Ag₄TiTe₄ (I4̄2m, #121) | PBEsol | atomic volume 28 Å3/atom
Mg₂GeO₄ (P3̄m1, #164) | LDA | atomic volume 11 Å3/atom; vs measured: Mg2GeO4 (Fd-3m): volume 10.01 Å³/atom (diffraction)
TiV (P4/nmm) | MACE-MPA-0 (machine-learned potential) | atomic volume 15 Å3/atom
BaCaScTaO6 (F-43m) | HSE06 | atomic volume 13 Å3/atom
Hg2Zn3S3Te2 (Cm) | PBEsol | atomic volume 25 Å3/atom
CuTi2Si2 (C2/m) | r2SCAN | atomic volume 14 Å3/atom
ZrFeH (Pmma, #51) | HSE06 (remark: doubtful: the cells may be in different spin or electronic states, so their differences needn't come from the stated change) | atomic volume 12 Å3/atom
Y₂SbO₂ (Fmmm, #69) | PBEsol (remark: doubtful: it relaxed to a cell whose proportions differ from the given one's by over 8%) | atomic volume 19 Å3/atom
ordered KNa₀.₅Li₁.₅NiO₂ (C222, #21) | PBEsol | atomic volume 13 Å3/atom
ordered Sc₂Mg₀.₅Cd₀.₅S₄ (F4̄3m, #216) | PET-OMat-S (machine-learned potential) | atomic volume 22 Å3/atom
V₃Ru₃Ga₂ (R3m, #160) | PBEsol | atomic volume 13 Å3/atom
Ti₄Cu₃Ag₃ (Amm2, #38) | PBEsol (remark: not the ground state) | atomic volume 15 Å3/atom